* LaAl$_{4}$ in No. 139: revPBE volume 22 Å³ per atom
* ordered GaP$_{0.5}$As$_{0.5}$ in No. 46: PBEsol volume 21 Å³ per atom
* ordered PdGe$_{0.5}$Si$_{0.5}$ in No. 11: PBE volume 16 Å³ per atom
* Al$_{2}$O$_{3}$ in No. 160: LDA volume 9 Å³ per atom [expt.: Al2O3 (R-3c): volume = 8.47 Å³/atom (diffraction)]